DFT results

compound & space group & system & functional & remark & result & expt. \\
\hline
LaBN$_2$ & R$\bar{3}$m, No. 166 & - & PBEsol & - & double refraction (n$_e$ − n$_o$) 0.283 & - \\
Sn$_2$CuAu$_2$Ni & Immm, No. 71 & uniaxially strained by +2.25% along [001], zero transverse strain & r2SCAN & - & lowest zone-centre optic mode frequency (negative when imaginary) 44.22 cm⁻¹ & - \\
Bi$_2$CdSr$_2$ & Cmc2$_1$, No. 36 & - & PBEsol & - & E$_{form}$ -0.74 eV per atom & - \\
Ag$_3$Pd$_2$Mg$_3$ & P$\bar{6}$2m, No. 189 & - & PBEsol & - & atomic volume 16.8 Å^3/atom & - \\
GaAgPtPd & I4/mmm, No. 139 & (001)-plane biaxial strain: +2% & HISS & - & computed electronic band gap 0.00 eV & - \\
BSi2P & I-42d & - & LDA & - & atomic volume 14.8 Å^3/atom & - \\
La6InAgZn4 & I4/mmm & +2.4% uniaxial strain along [001], other dimensions held & HSE12 & - & D(E) averaged from about 0.4 eV below to about 0.4 eV above E$_F$ 0.762 states/eV per atom & - \\
MnEuSbF & Pmmn, No. 59 & under an applied pressure of 1.5 GPa & HSE06 & - & net spin moment 0.00 μB/atom & - \\
MgH$_4$O$_2$I$_2$ & C2/m, No. 12 & - & SevenNet-l3i5 (machine-learned potential) & - & atomic volume 19.7 Å^3/atom & - \\
ZrV$_3$S$_5$Te$_3$ & P3m1, No. 156 & - & BEEF-vdW & - & atomic volume 23.2 Å^3/atom & - \\
ScFeF$_6$ & R$\bar{3}$, No. 148 & - & MACE-MPA-0 (machine-learned potential) & - & lowest zone-centre optic mode frequency (negative when imaginary) 62.69 cm⁻¹ & - \\
silicon(IV) bromide (SiBr$_4$) & I$\bar{4}$2m, No. 121 & under an applied pressure of 1 GPa & evGW@r²SCAN & - & computed electronic band gap 7.60 eV & - \\
sodium yttrium sulfide (NaYS$_2$) & R$\bar{3}$m, No. 166 & - & PBEsol on HSE06 bands + spin-orbit coupling & - & isotropic average of the electron mobility at room temperature 39.27 cm²/(V s); electron mobility perpendicular to the c axis at room temperature 43.13 cm²/(V s); μ$_e$,∥c (300 K) 31.53 cm²/(V s) & - \\
LaGa4 & I4/mmm & - & r²SCAN+D3(BJ) & - & D(E) averaged from about 0.2 eV below to about 0.2 eV above E$_F$ 0.319 states/eV per atom & - \\
ZnCd$_4$SeTe$_4$ & R3m, No. 160 & - & PBEsol & - & E$_{form}$ -0.41 eV per atom & - \\
NiHf$_2$Si$_2$ & Immm, No. 71 & - & PBEsol & without LO-TO splitting & highest-frequency Γ mode without LO–TO splitting 412 cm⁻¹ & - \\
LiC$_2$HO$_2$ & P$\bar{1}$, No. 2 & [100] axis strained uniaxially by -1.5% & PBEsol & without LO-TO splitting & highest-frequency Γ mode without LO–TO splitting 3087 cm⁻¹ & - \\
BiTaO4 & P2/c & - & MACE-MPA-0 (machine-learned potential) & - & E$_{form}$ -2.41 eV per atom & - \\
CsRbMg2Bi2 & P4mm & - & PBEsol & - & E$_{form}$ -0.51 eV per atom & - \\
Zn$_2$Ti$_3$Ge & P4/mmm, No. 123 & - & LDA (VWN) & - & D(E) averaged from about 0.2 eV below to about 0.2 eV above E$_F$ 0.968 states/eV per atom; largest on-site spin moment 0.000 Bohr magnetons & - \\
W$_2$Ta & Fd$\bar{3}$m, No. 227 & - & r2SCAN & - & D$_{calc}$ 17.59 g/cc; mean nearest-neighbor separation 2.788 Å; lattice parameter a 7.456 Å; average of the 6 shortest interatomic distances from the W site 2.636 Å & - \\
InGa3Al2N6 & P3m1 & - & PBEsol & doubtful & average ε$_∞$ 5.903; lattice thermal conductivity (κ$_{xx}$ + κ$_{yy}$ + κ$_{zz}$)/3 at room temperature 78.08 W/m·K; phonon thermal conductivity κ$_{ph}$ in the plane normal to c at room temperature 100.4 W/m·K; c-axis lattice thermal conductivity at room temperature 33.45 W/m·K; average κ$_L$ at room temperature (isotopically pure) 81.97 W/m·K; orientationally averaged refractive index in the long-wavelength limit 2.430 & - \\
ZnAsS$_3$ & C2/m, No. 12 & (001)-plane biaxial strain: +1.5% & LDA & - & computed E$_g$ (direct) 1.205 eV & - \\
PtSbTe & Pmn2$_1$, No. 31 & - & vdW-DF-cx & - & atomic volume 25.2 Å^3/atom & - \\
L12 AlCu$_3$ & - & - & r2SCAN & - & D(E) averaged from about 0.2 eV below to about 0.2 eV above E$_F$ 0.283 states/eV per atom; Fermi-surface average of v$_F$ 11.08 10⁵ m/s; polycrystalline shear modulus in the Voigt-Reuss-Hill approximation 50.23 GPa; Hill Young's modulus E$_H$ 135.4 GPa; elastic stiffness constant C$_{11}$ 171.1 GPa; elastic stiffness constant C$_{12}$ 137.6 GPa & AlCu3 (bcc, Im-3m): Young's modulus = 81.4 GPa (polycrystal, 873 K) \\
Lu2Zn2Al4SiGe & Amm2 & - & rev-vdW-DF2 & doubtful: the cell isn't fully relaxed & E$_{form}$ -0.25 eV per atom & - \\
In4BSb5 & R3m & - & PBEsol & - & D$_{calc}$ 5.735 g/cc; mean nearest-neighbor separation 2.656 Å; lattice parameter a 4.437 Å; lattice parameter c 54.97 Å; average of the 4 shortest interatomic distances from the B site 2.543 Å & - \\
LiCu2VSe4 & P-42m & - & r2SCAN & - & atomic volume 23.8 Å^3/atom & - \\
La2PtCu & Amm2 & -1.2% biaxial strain in the (100) plane & LAK & - & computed electronic band gap 0.00 eV & - \\
AlZnYLa & Imm2, No. 44 & - & HISS+SOC & - & atomic volume 25.5 Å^3/atom & - \\
PdV$_2$ & P4/nmm, No. 129 & - & r2SCAN & - & atomic volume 13.8 Å^3/atom & - \\
magnesium telluride (MgTe) & P4$_2$/mnm, No. 136 & - & PBEsol & - & atomic volume 34.9 Å^3/atom & MgTe (P63mc): volume = 33.00 Å³/atom (diffraction) \\